PET-OMAD-S (machine-learned potential) gives PbGa2Se2Te2 in Cccm a volume of 28.4 Å³/atom.
SevenNet-l3i5 (machine-learned potential) predicts that Al3 Mo2 O12 W1 in C2/m has a volume of 10.4 Å³/atom.
PET-MAD-S 1.6 (machine-learned potential) gives Ru1 S4 Sr2 in I4/mmm (pressure: 1 GPa) a volume of 22.6 Å³/atom.
r²SCAN+rVV10 gives Br5 I1 Mg2 Mn1 in Cm (ferromagnetic) a volume of 28.0 Å³/atom.
In experiments on unstrained SiC (P3m1), the volume is 10.34 Å³/atom (diffraction). r2SCAN meta-GGA gives 15R-SiC (under uniaxial strain of -0.8% in the [1-100] direction) a volume of 10.3 Å³/atom.
r2SCAN meta-GGA predicts that K2HgSiTe4 in P4/nbm (P-42m order with 100% unlike pairs) has a volume of 33.9 Å³/atom.
r2SCAN meta-GGA gives Mg4 S5 Zn1 in R3m a volume of 22.0 Å³/atom.
PET-OMat-S (machine-learned potential) predicts that Ge2 Se1 Sn1 Te2 in Cm has a volume of 28.7 Å³/atom.
In experiments on unstrained Ca2 O4 Sn1 (Pbam), the volume is 13.02 Å³/atom (diffraction). PBEsol+D3(BJ) gives Ca2 O4 Sn1 in Pbam (biaxially strained by +1.5% in the (010) plane) a volume of 13.0 Å³/atom.
DFT (PBEsol) predicts that Tl2Cu2ZrSe4 in C2/m (-0.5% biaxial strain in the (001) plane) has a volume of 22.4 Å³/atom.
HSE06+D3 gives Mo2 S1 Se3 in Cm a volume of 19.4 Å³/atom.
HSE06 hybrid DFT predicts that Au1 Cl4 Ga1 in I-4 has a volume of 30.7 Å³/atom.
PET-MAD-S 1.6 (machine-learned potential) predicts that MgZn2Te3 in Imm2 has a volume of 30.2 Å³/atom.
r2SCAN meta-GGA predicts that Ge1 Pb3 in Pmmn has a volume of 36.8 Å³/atom.
HSE06 hybrid DFT predicts that Se2 Sr2 Te1 in I4/mmm has a volume of 31.1 Å³/atom.
In experiments on C10Cl8 (P21/c), the volume is 17.53 Å³/atom (100 K, diffraction). rVV10 gives C10Cl8 in P21/c a volume of 17.8 Å³/atom.
PET-OMat-S (machine-learned potential) predicts that Cr1 Mn3 Re2 in R-3m has a volume of 12.1 Å³/atom.
Experiment gives unstrained Co1 In3 (P42/mnm) a volume of 20.68 Å³/atom (diffraction). PET-OMat-S (machine-learned potential) gives Co1 In3 in P4_2/mnm (under uniaxial strain of +0.75% in the [110] direction) a volume of 21.2 Å³/atom.
DFT (PBEsol) gives HfPd2In in P4/mmm (+0.75% uniaxial strain along [100]) a volume of 17.7 Å³/atom.
HSE06 hybrid DFT gives Mn7Ru in Im-3m (remark: doubtful) a volume of 16.5 Å³/atom.
Experimentally, In1 Nb1 O4 (P2/c) has a volume of 11.96 Å³/atom (diffraction). PET-MAD-S 1.6 (machine-learned potential) gives In1 Nb1 O4 in P2/c a volume of 12.1 Å³/atom.
r2SCAN meta-GGA gives Al4 As3 Ga2 P3 in Pm (biaxially strained by -1.5% in the (001) plane) a volume of 21.1 Å³/atom.
PET-OMat-S (machine-learned potential) gives Cd4S2SeTe in R3m a volume of 23.4 Å³/atom.
PET-OMat-S (machine-learned potential) predicts that Au5 Ta1 in P4/mmm (under uniaxial strain of -1.5% in the [100] direction) has a volume of 17.8 Å³/atom.
MACE-MPA-0 (machine-learned potential) predicts that CuCo3 in P-6m2 has a volume of 11.2 Å³/atom.
PET-OMat-S (machine-learned potential) gives Cu1 Ga1 Pd2 in P4/mmm (biaxially strained by +0.8% in the (001) plane) a volume of 14.2 Å³/atom.
optB88-vdW gives Ca1 Cl6 Cs1 Sb1 in P312 a volume of 35.1 Å³/atom.
r2SCAN meta-GGA predicts that Ca1 Pb1 S1 Se1 in P4mm has a volume of 26.5 Å³/atom.
SG4 predicts that Cd2 Ge1 P4 Sn1 in Fmm2 has a volume of 23.4 Å³/atom.
DFT (PBEsol) gives Cd3 Se2 Sn2 Te3 in C2/m a volume of 26.5 Å³/atom.
optB88-vdW predicts that Mg2Y3 in P4/mmm has a volume of 27.9 Å³/atom.
r²SCAN+rVV10 gives Ge2SeTe in Cm a volume of 26.1 Å³/atom.